Calculated properties

With DFT-PBEsol, we obtain for the (100) surface plane of Al2NP (#115) (16.0 Å thick) an electron affinity of 4.21 eV. Calculations on Nb2O5 (niobium pentoxide) (#59) with DFT-PBEsol yield a volume of 13.9 Å³/atom. When Nb2O5 (C2/c) is measured, the volume is 11.91 Å³/atom (diffraction). With DFT-PBE, we obtain for a substitutional aluminum impurity at the nickel site in RuNi (#166) (site fraction 1/16) a density of states within about 0.4 eV of the Fermi level of 1.429 states/eV per atom. Calculations on the (110) surface of NbC (F-43m) (6.8 Å film) with DFT (LDA) yield a density of states within about 0.2 eV of the Fermi level of 0.335 states/eV per atom. Calculations on a neutral Si vacancy in pyrite-type SiP2 (Pa-3) (24-atom cell) with DFT-PBEsol yield a density of states within about 0.4 eV of the Fermi level of 0.313 states/eV per atom. With DFT (r2SCAN), we obtain for Al3V3C4O4 (#6) a density of states within about 0.4 eV of the Fermi level of 0.193 states/eV per atom, a spin polarisation near the Fermi level of 64.99 % and a largest spin moment on one atom of 1.119 μB. With DFT-PBEsol, we obtain for the (100) surface plane of MnP (manganese phosphide) (#62) (7.7 Å thick) a surface energy of 2.90 J/m2. With DFT (LDA), we obtain for SnSi7C4Ge4 (P3m1) a density of states within about 0.4 eV of the Fermi level of 0.127 states/eV per atom. With DFT-PBE, we obtain for S substituting for O in Sr2MgReO6 (Fm-3m) (1 in 24) a substitution energy of 3.78 eV. Calculations on MgHfO3 (magnesium hafnate) (#148) with DFT-PBE yield a formation energy of -3.20 eV/atom. Calculations on the (001) surface plane of PtNi3 (#12) (8.5 Å thick) with DFT (LDA) yield a density of states within about 0.2 eV of the Fermi level of 1.838 states/eV per atom, a spin polarisation near the Fermi level of -74.77 % and a largest spin moment on one atom of 0.763 μB. Calculations on the (0001) surface plane of C40 niobium disilicide (#180) (6.6 Å thick) with DFT (r2SCAN) (remark: doubtful: it includes the strain energy of another functional's geometry) yield a surface energy of 2.35 J/m2. Calculations on a neutral zinc vacancy in Cd3HgZnSe5 (#8) (40-atom cell, μi = μi(pure element)) with PET-OMAD-S+D3(BJ) (machine-learned potential) yield a formation energy of 2.75 eV. With HSEsol, we obtain for hexagonal tungsten trioxide (#191) a calculated smallest direct gap of 2.399 eV. Measurements on WO3 (P21/c) find a smallest direct gap of 3.5 eV (direct optical gap, photoelectrochemical). With PBE+D3(BJ), we obtain for a substitutional bismuth impurity at the tellurium site (site 1 of 2) in Pt3Se4Te2 (#156) (site fraction 1/8) a density of states within about 0.4 eV of the Fermi level of 0.309 states/eV per atom. Calculations on a sheet of WS2 (P63/mmc) (1 layer) with PBE+D3(BJ) yield a cleavage energy of 0.55 J/m2. With DFT-PBE, we obtain for a substitutional oxygen impurity at the carbon site in Hf5ZrCN5 (#1) (site fraction 1/4) a density of states within about 0.4 eV of the Fermi level of 0.286 states/eV per atom. Calculations on the (10-10) surface plane of GaAl5N6 (#157) (14.1 Å thick) with PET-OMAD-S (machine-learned potential) yield a surface energy of 2.35 J/m2. With PBE+D3(BJ), we obtain for alpha-SnO (P4/nmm) a lattice constant a of 3.838 Å, a lattice constant c of 4.746 Å, a density of 6.400 g/cm³, a mean distance to the nearest neighbour of 2.243 Å and a mean spacing of the layers of 4.747 Å. Experiment gives it a = 3.796 Å (litharge type (B10)) and a density of 6.5 g/cm³. Calculations on ScTaO4 (scandium tantalate) (#7) with DFT-PBE (remark: doubtful: it includes the strain energy of another functional's geometry) yield a formation energy of -3.13 eV/atom. With DFT-PBEsol, we obtain for a (11-20) film of CaSi2 (about 8 Å thick, with Mg for the outermost Ca) a mean distance to the nearest neighbour of 2.619 Å, a height between the outermost atoms of 6.382 Å and a distance from a replaced site to the nearest atom of the rest of the film of 3.203 Å. Calculations on the (11-20) surface plane of InAlNSb (#156) (7.8 Å thick) with DFT-PBE (remark: doubtful: it includes the strain energy of another functional's geometry) yield a surface energy of 0.17 J/m2. Calculations on a neutral P vacancy in Cs4PBr (R-3m) (24-atom cell) with DFT-PBE yield a mean outward shift of the defect site's first shell of neighbours of 0.233 Å and a largest shift of a host atom of 0.269 Å. Calculations on SnGe (#156) with DFT (LDA) yield a lattice constant a of 4.264 Å and a lattice constant c of 14.03 Å.